First-principles data

[HSE06] Rb2AlInBi2H2 (Pm): atomic volume = 30.0 A^3/atom
[PBEsol] K2O2Zn (Ibam, no. 72), neutral Kr interstitial, 30-atom supercell, elemental reference states: ΔE_f = 2.80 eV
[r2SCAN] (1 0 0)-oriented CsF7HI surface (P-1, no. 2), thickness t = 10.2 Å: specific surface energy = 0.18 J/m^2
[SevenNet-0 (machine-learned potential)] Ga2MnRh3 (P-3m1, no. 164): lowest optical-branch frequency at the BZ center (negative for an imaginary mode) = 96.39 cm-1
[PBEsol] FeGaMo (P-62m, no. 189), vanadium-on-Mo substitution, 1/9 substitution (remark: doubtful: the average over energy may be far from the value at the Fermi level itself, and can even change the other way): density of electronic states g(E) within roughly 0.4 eV on either side of the Fermi level = 0.557 states/eV per atom
[r2SCAN] K4MnBr6 (R-3c), neutral Mn vacancy, 44-atom cell: total spin moment per cell = 13 μB, maximum atom-resolved spin moment = 4.548 μB
[HSE06] GeHf3Ru4 (Pmmm, no. 47), Al-on-Ge substitution, 1/4 substitution: density of electronic states g(E) within roughly 0.4 eV on either side of the Fermi level = 0.119 states/eV per atom
[r2SCAN] CrPPdPt4 (P4/mmm, no. 123), Ni-on-Pt substitution, 1/16 substitution: substitutional energy = 0.21 eV
[MACE-MPA-0 (machine-learned potential)] Ca2Pt2In (C2/c), (100) surface, 4.8 Å film: specific surface energy = 0.82 J/m^2
[r2SCAN+rVV10] TaNbCo (Fmmm), (110) surface, 4.3 Å film: work function Φ = 4.18 eV
[r2SCAN] Ag3La4Sn (I4/mmm, no. 139), Bi-on-Sn substitution, 1/4 substitution: density of electronic states g(E) within roughly 0.4 eV on either side of the Fermi level = 0.972 states/eV per atom
[r2SCAN] Mo3P6Sb2W (Cm, no. 8): computed electronic band gap = 0.00 eV
[HSE06] Ir9Nb2Ru (P4/mmm, no. 123), neutral Ru-on-Nb antisite defect, 48-atom supercell, elemental reference states (remark: doubtful: it includes the strain energy of another functional's geometry): ΔE_f = 3.37 eV
[WC] Ba4GaGe7 (P-6m2, no. 187): density of electronic states g(E) within roughly 0.4 eV on either side of the Fermi level = 0.528 states/eV per atom
[r2SCAN] stannite Cu2ZnGeSe4 (I-42m), Pt substituting for Cu, 1 in 8: a-axis lattice constant = 5.577 Å, lattice parameter c = 11.31 Å, mean distance between the dopant and its 4 nearest neighbours = 2.455 Å, volume change per atom = 0.993 %
[AM05] Ca5Pt2 (C2/c, no. 15) (remark: doubtful: it includes the strain energy of another functional's geometry): E_f = -0.61 eV per atom
[SOGGA] (1 0 0)-oriented Ag2GaSiSr surface (I4mm, no. 107), thickness t = 6.7 Å: work function Φ = 3.75 eV
[optPBE-vdW] chalcopyrite cadmium silicon diarsenide, Cl-on-As substitution, 1/16 substitution (remark: doubtful: it includes the strain energy of another functional's geometry): substitutional energy = 0.02 eV
[r2SCAN] Au4Bi3In4Sb (Cm, no. 8), neutral Au vacancy (next to 4 Bi, 3 In and 1 Sb), cell size N_atoms = 36: density of electronic states g(E) within roughly 0.4 eV on either side of the Fermi level = 0.409 states/eV per atom
[r2SCAN] Sb3Te2 (R-3m), neutral Te vacancy, 65-atom cell, Te-rich: ΔE_f = 0.33 eV
[MS1] (10-10)-oriented hexagonal barium dibromide surface (P-62m, no. 189), thickness t = 21.9 Å: electron affinity χ = 2.25 eV
[r2SCAN+SOC] Mo2S8WZr (P3m1, no. 156), neutral S vacancy (site 8 of 8), 36-atom supercell, elemental reference states (remark: doubtful: it includes the strain energy of another functional's geometry): ΔE_f = 2.43 eV
[MACE-MPA-0 (machine-learned potential)] FeHf6Ni (C2/m, no. 12), neutral Fe vacancy, 32-atom supercell, elemental reference states: ΔE_f = 1.04 eV
[PET-MAD-S 1.6 (machine-learned potential)] Sc4Au3Sn (R-3m): atomic volume = 20.2 A^3/atom
[HSE06] MgO16P4Sn2Zn (C2/m, no. 12): computed electronic band gap = 4.78 eV
[HSE06] Al2AsBi (I-42d), neutral Al vacancy, 32-atom cell: computed largest gap near E_F = 0.827 eV, computed energy separation between the highest filled and lowest empty states = 0.000 eV
[PBEsol+DMFT] (10-10)-oriented B6MoZr2 surface (P6/mmm, no. 191), thickness t = 4.6 Å: long-time d-shell moment in the paramagnet (maximum over sites) = 0.119 μB, largest equal-time local magnetic moment of any d shell = 1.720 μB, quasiparticle mass enhancement 1/Z = 1.037
[r2SCAN] vacancy-ordered double perovskite Cs2TeBr6 (Fm-3m): computed largest gap near E_F = 2.248 eV, computed energy separation between the highest filled and lowest empty states = 2.248 eV [observed: optical gap 2.2 eV (optical)]
[HISS] (11-20)-oriented BGa3N3P surface (P3m1, no. 156), thickness t = 7.9 Å: computed minimum direct band gap = 2.373 eV
[r2SCAN+rVV10] Ni3PtSc4 (R-3m, no. 166): density of electronic states g(E) within roughly 0.2 eV on either side of the Fermi level = 0.638 states/eV per atom
[HSE06] CrAl8 (I4/mmm), (001) surface, 5.9 Å film: total magnetic moment per atom = 0.47 Bohr magnetons per atom
[PBEsol] strontium tin oxide (SrSnO3) (R-3c, no. 167), (11-20) surface plane, thickness t = 8.6 Å: electron affinity χ = 4.78 eV